Task: estimate the PBEsol against the same mixture result for monoclinic V<sub>4</sub>C<sub>2</sub>N in C2 (compare: mixture).
Answer: PBEsol decomposition energy ΔE<sub>decomp</sub> (compound minus competing-phase mixture) 30 meV atom⁻¹

Q: What does PBE give for cotunnite-type SrCl<sub>2</sub>?
A: The V/N is 26.8 A^3/atom.
When SrCl2 (Fm-3m) is measured, the volume is 28.23 Å³/atom (diffraction).